Computed values

| Compound | Space group | Case | Theory | Computed band gap [eV] | experiment |
|---|---|---|---|---|---|
| AlCsSe2 (001) | C2/c, #15 | 11.1 Å film | HSEsol | 3.4 | - |
| GaTe | R-3m | sheet, 2 layers | rVV10 | 0.6 | GaTe (C2/m): band gap 1.67 eV (nanostructure, 4 layers, room-temperature photoluminescence peak) |
| PbSnSr2H12 | R-3, #148 | - | WC | 0.0 | - |
| Sn2CuAuPd | P3m1, #156 | - | HSE06 | 0.0 | - |